First-principles data

At the rev-vdW-DF2 level, SiPSe in C2 shows a total magnetic moment per atom of 0.00 μB/atom. At the r2SCAN level, Au3Pd in I4/mmm shows a bulk modulus K of 161 GPa. According to r2SCAN, Pd2SrSi2 in I4/mmm has an average volume per atom of 18.5 Å³ per atom. According to r²SCAN+rVV10, Hf16Ta4TlC16Sb8 in P-3m1 has a mass per unit volume of 10.70 g cm⁻³, an E_coh of 7.26 eV atom⁻¹ and a density of states at the Fermi level of 0.287 per eV per atom. At the the study of doping limits (r²SCAN, against HSE06's band edges) level, Li6LaYAs4 in P-3m1 shows an n-type Fermi-level pinning position below the conduction band edge of -0.59 eV. At the HSE06 level, Y4Ba3O9 in R32 shows a computed smallest valence-to-conduction band separation at the same k-point of 4.79 eV. When Y4Ba3O9 (R3) is measured, the band gap is 5.59 eV (powder, diffuse reflectance). According to r²SCANh, IrTi2O6 in P4_2/mnm has a computed bandgap energy of 0.86 eV. At the r2SCAN level, the (100) surface of SnCr2O6 in P4_2/mnm shows a surface energy σ of 1.13 J/m2. At the the study of a defect in DD-RSH-CAM (with r²SCAN+rVV10's lattice and size correction) level, the hydrogen interstitial (H_i) in SbO5P in C2/c shows a formation energy of interstitial H⁺ with the Fermi level at the valence band maximum (DD-RSH-CAM, H2 gas reference) of -4.50 eV. At the r2SCAN level, SnCaTeO6 in P312 shows a computed bandgap energy of 3.45 eV. At the r2SCAN level, CrNb14B30 in P6/mmm shows a shear modulus of elasticity of 213 GPa and a modulus of elasticity in tension of 514 GPa. At the r2SCAN level, Al4La2O9 in Pbam shows a shear modulus of elasticity of 75 GPa and a modulus of elasticity in tension of 190 GPa. According to r2SCAN, K3Cu2GeP3 in Cmcm has a shear modulus of elasticity of 31 GPa and a modulus of elasticity in tension of 76 GPa. At the r2SCAN level, Al6Au3CuPd6Ni2 in Cm shows a bulk modulus K of 161 GPa. According to r2SCAN, the (111) surface of chalcopyrite zinc germanium nitride (remark: may be polar) has a surface energy σ of 2.38 J/m2. At the r²SCAN+U level, Fe2Si4O11 in P-1 shows an average volume per atom of 14.0 Å³ per atom. At the r2SCAN level, Ni2Ir5Au2 in P-3m1 shows an average volume per atom of 14.2 Å³ per atom. At the r2SCAN level, MgAl3 in P63/mmc shows a formation energy from the elements of 0.03 eV atom⁻¹. According to r2SCAN, Co2As2O7 (cobalt pyroarsenate) in P2_1/c has a maximum on-site magnetic moment of 2.56 μ_B, a saturation magnetic polarisation J_s of 0.00 T and a magnetic energy difference ΔE = E_other − E_FM (lowest-energy other order) of -6 meV per magnetic atom. According to r²SCAN+rVV10, without spin-orbit coupling, averaged at 300 K, over all directions, Cm3TaO7 in Cmcm has a ⟨m_h*⟩ of 22.45 m0. At the HSE06 level, Sr2Bi3FeO12 in C2/m shows a computed bandgap energy of 2.81 eV. According to HSE06, litidionite (CuNaKSi4O10) has a computed bandgap energy of 4.51 eV. According to r²SCAN+rVV10, Cs2AgSbBr6 double perovskite in Fm-3m has a shear modulus of elasticity of 12 GPa and a modulus of elasticity in tension of 31 GPa. At the r2SCAN level, Au2LaCsSb2 in P6_3/mmc shows a total magnetic moment per atom of 0.00 μB/atom.